DFT-r2SCAN predicts that rhombohedral InAl4PAs4 (R3m) ((0001)-plane biaxial strain: +1%) has a volume of 23.8 Å³ per atom.
DFT-r2SCAN predicts that tetragonal La3CuGa2 (P4/mmm) has a volume of 26.0 Å³ per atom.
OFR2 gives Y3As2Bi (P-3m1) (+1.6% biaxial strain in the (0001) plane) a volume of 26.4 Å³ per atom.
PBE0 gives monoclinic KTlCu4Nb2S8 (Pm) a volume of 24.6 Å³ per atom.
In experiments on unstrained HfO2 (P21/c), the volume is 11.53 Å³/atom (diffraction). DFT-r2SCAN predicts that HfO2 (P42/nmc) (+1.5% biaxial strain in the (110) plane) has a volume of 11.2 Å³ per atom.
r2SCAN-L predicts that Ag2In2TeSe3 (C2) has a volume of 29.9 Å³ per atom.
In the lab, unstrained SnTe (Fm-3m) shows a volume of 31.55 Å³/atom (diffraction). HISS gives rock-salt SnTe (Fm-3m) (-1.5% uniaxial strain along [001]) a volume of 32.0 Å³ per atom.
r2SCAN+rVV10 predicts that tetragonal Fe2Mn5CoAl4 (I4mm) has a volume of 13.0 Å³ per atom.
optPBE-vdW gives trigonal ZrNb2WS8 (P3m1) a volume of 20.7 Å³ per atom.
DFT-HSE06 predicts that tetragonal WNi3In2 (P4/mmm) has a volume of 14.3 Å³ per atom.
MS0 predicts that tetragonal BaZn3Si (I4mm) has a volume of 21.0 Å³ per atom.
HISS+SOC predicts that Ca2Se3 (I41md) has a volume of 25.0 Å³ per atom.
In the lab, PdSn2 (I41/acd) shows a volume of 21.37 Å³/atom (diffraction). BEEF-vdW predicts that orthorhombic PdSn2 (Pnnm) has a volume of 24.0 Å³ per atom.
DFT-r2SCAN gives V5Pd (Cmmm) (-1.5% uniaxial strain along [001]) a volume of 13.4 Å³ per atom.
PET-OMAD-S (machine-learned potential) gives SnSi3 (Cm) a volume of 23.1 Å³ per atom.
DFT (LDA) gives monoclinic Zr4Ti2O3 (C2/m) a volume of 14.3 Å³ per atom.
In experiments on BaO2 (I4/mmm), the volume is 16.33 Å³/atom (diffraction). PET-OMAD-S+D3(BJ) (machine-learned potential) predicts that monoclinic barium dioxide (C2/m) has a volume of 15.8 Å³ per atom.
mBEEF predicts that tetragonal Y2O2ClI (P4mm) has a volume of 22.6 Å³ per atom.
DFT-r2SCAN gives NiAu5Pd2 (C222) a volume of 16.0 Å³ per atom.
WC predicts that tetragonal Nb2IrRh (P4/mmm) has a volume of 15.5 Å³ per atom.
HISS gives tetragonal BaSr2Zn (I4/mmm) a volume of 45.8 Å³ per atom.
DFT-PBEsol gives tetragonal ZrTaSn (P4/nmm) a volume of 20.6 Å³ per atom.
In experiments on Ag2O (Pn-3m), the volume is 17.98 Å³/atom (diffraction). PBEsol0 gives cubic disilver oxide (Fm-3m) a volume of 15.0 Å³ per atom.
PET-OMAD-S (machine-learned potential) gives orthorhombic In3AlAs2Sb2 (Pmm2) (uniaxially strained by +3% along [010]) a volume of 30.2 Å³ per atom.